Computed values

Q: What does PBEsol give for orthorhombic PtNiSi2 (Pmn21) (-1% [100] uniaxial strain)?
A: The lattice parameter along the a axis is 3.462 Å, the lattice parameter b is 5.364 Å, the lattice parameter c is 5.780 Å, the volumetric mass density is 9.591 g/cm3, the average nearest-neighbor distance ⟨d_NN⟩ is 2.343 Å and the smallest first-neighbour distance of nickel is 2.344 Å.

Task: estimate the PBE result for tetragonal Co2CuAl2 (I4/mmm).
Answer: lattice parameter along the a axis 2.856 Å, volumetric mass density 6.371 g/cm3 and average nearest-neighbor distance ⟨d_NN⟩ 2.491 Å

Task: estimate the optB88-vdW result for HfTi3O8 (C222).
Answer: V/N 12.2 A^3/atom

Q: What does PBEsol give for cubic LiMgIn2 (F-43m) (under 3 GPa)?
A: The lattice parameter along the a axis is 6.892 Å, the volumetric mass density is 5.294 g/cm3, the average nearest-neighbor distance ⟨d_NN⟩ is 2.984 Å, the smallest first-neighbour distance of magnesium is 2.984 Å, the largest Mg–ligand distance in the first coordination shell is 2.984 Å and the relative change in volume ΔV/V_0 is -6.626 %.

In experiments on MgZnO2 (alloy, P63mc), the band gap is 4.5 eV (film).
Q: What does PBEsol give for MgZnO2 (P3m1) (at 10 GPa)?
A: The calculated minimum vertical band gap is 1.535 eV.

Q: What does revPBE+D3(BJ)+SOC give for AgAl (P-6m2)?
A: The near-Fermi-level density of states (DOS, window half-width ≈ 0.2 eV) is 0.230 states/eV per atom and the average band velocity magnitude at E_F is 9.863 10⁵ m/s.

Task: estimate the PET-OMat-S (machine-learned potential) result for trigonal Fe3CoPtNi (P3m1).
Answer: V/N 12.2 A^3/atom

Task: estimate the RPBE result for BiSb (P63mc).
Answer: average band velocity magnitude at E_F 3.741 10⁵ m/s

Task: estimate the PW91 result for tetragonal HfNi2Si2 (I4/mmm) (+1% [001] uniaxial strain).
Answer: calculated E_gap 0.00 eV

Q: What does GLLB-SC give for orthorhombic cesium peroxide (CsO) (Immm) (+3% [001] uniaxial strain)?
A: The hole conductivity effective mass (directional harmonic mean) is 2.236 m0.

In the lab, CuGa2 (P4/mmm) shows a volume of 15.59 Å³/atom (diffraction).
Task: estimate the PET-MAD-S 1.6 (machine-learned potential) result for θ-CuGa2.
Answer: V/N 15.2 A^3/atom

When Bi2Te3 (R-3m) is measured, the electron mass is 0.58 m_e (tetradymite, density-of-states).
Q: What does PBE+D3(BJ) give for rhombohedral bismuth telluride (Bi2Te3) (R-3m) (remark: doubtful: the gap is so narrow that the bands may be inverted)?
A: The conduction-band effective mass is 0.08 m0.

Task: estimate the HSE06@PBE result for a 2D sheet of indium monotelluride (InTe).
Answer: calculated E_gap 1.90 eV

Q: What does PBE give for Ba3CaP2O (P4/mmm)?
A: The lattice parameter along the a axis is 4.534 Å, the lattice parameter c is 11.71 Å, the volumetric mass density is 3.656 g/cm3 and the average nearest-neighbor distance ⟨d_NN⟩ is 2.725 Å.

As measured, SiO2 (phase not stated) has a band gap of 9.0 eV (indirect).
Q: What does HSE06@PBE give for monoclinic silica (SiO2) (C2)?
A: The calculated E_gap is 7.47 eV.

Q: What does LDA give for orthorhombic CoTe2 (Pnnm)?
A: The density of states at the Fermi level is 0.985 states/eV per atom.

Task: estimate the GFN1-xTB (tight binding) result for monoclinic In2GaAlN4 (Pc) (biaxially strained by +0.8% in the (001) plane).
Answer: elastic strain energy 0.999 meV atom⁻¹ and average in-plane stress (tensile positive) 1.336 GPa

Task: estimate the PBE result for cubic La2RuCoO6 (Fm-3m).
Answer: near-Fermi-level density of states (DOS, window half-width ≈ 0.2 eV) 0.520 states/eV per atom, spin polarisation near the Fermi level -52.99 % and largest local spin magnetic moment μ_spin 1.578 μB

Q: What does PET-OMat-S (machine-learned potential) give for tetragonal BaMnSO2 (P4/mmm)?
A: The V/N is 16.9 A^3/atom.

Q: What does PBE+U give for orthorhombic Ba3CrF10 (Cmcm)?
A: The V/N is 15.8 A^3/atom.

Q: What does WC give for HfZr3N4 (P-3m1) (P-3m1 order with 25% unlike pairs) (remark: doubtful: it includes the strain energy of another functional's geometry)?
A: The energy difference ΔE with respect to the P-6m2 ordered configuration is 0.031 meV atom⁻¹.

In experiments on InP (F-43m), the bulk modulus is 71 GPa (cubic).
Task: estimate the r2SCAN result for zinc-blende indium phosphide.
Answer: incompressibility 69 GPa

Task: estimate the PBE result for δ-tungsten mononitride (P-6m2) (-1.5% [11-20] uniaxial strain) (remark: without LO-TO splitting).
Answer: ω_max(Γ) 462 cm-1

Task: estimate the MACE-MPA-0 (machine-learned potential) result for monoclinic Co2PdNi (P21/m).
Answer: incompressibility 185 GPa

Q: What does LDA give for hexagonal Ba2CuSe3 (P-6)?
A: The magnetization M is 0.00 μ_B/atom.

Q: What does r2SCAN+rVV10 give for orthorhombic Ta6HfC7 (Immm)?
A: The near-Fermi-level density of states (DOS, window half-width ≈ 0.4 eV) is 0.284 states/eV per atom.

Task: estimate the PBEsol result for rhombohedral ordered Ge0.75Si0.25 (R3m).
Answer: lattice parameter along the a axis 3.962 Å, lattice parameter c 19.41 Å, volumetric mass density 4.645 g/cm3, average nearest-neighbor distance ⟨d_NN⟩ 2.412 Å, smallest first-neighbour distance of silicon 2.397 Å and largest Si–ligand distance in the first coordination shell 2.416 Å

Q: What does PET-OMat-S (machine-learned potential) give for trigonal GaY2BN4 (P3m1)?
A: The V/N is 14.1 A^3/atom.

Task: estimate the PBE result for Pb2AlNbO6 (P4/mmm) (+1% biaxial strain in the (100) plane).
Answer: calculated E_gap 1.02 eV

Q: What does PBE give for AuScSn2O6 (Pmm2) (at 2.5 GPa)?
A: The conduction-band effective mass is 0.27 m0.

Task: estimate the PBE result for tetragonal Pb3Hf2TiO9 (P4/mmm) (under 12 GPa).
Answer: calculated minimum vertical band gap 1.716 eV

Task: estimate the PBE result for cubic InAgO (F-43m).
Answer: elastic stiffness coefficient c11 106.0 GPa, elastic stiffness coefficient c12 58.43 GPa and elastic stiffness coefficient c44 -28.53 GPa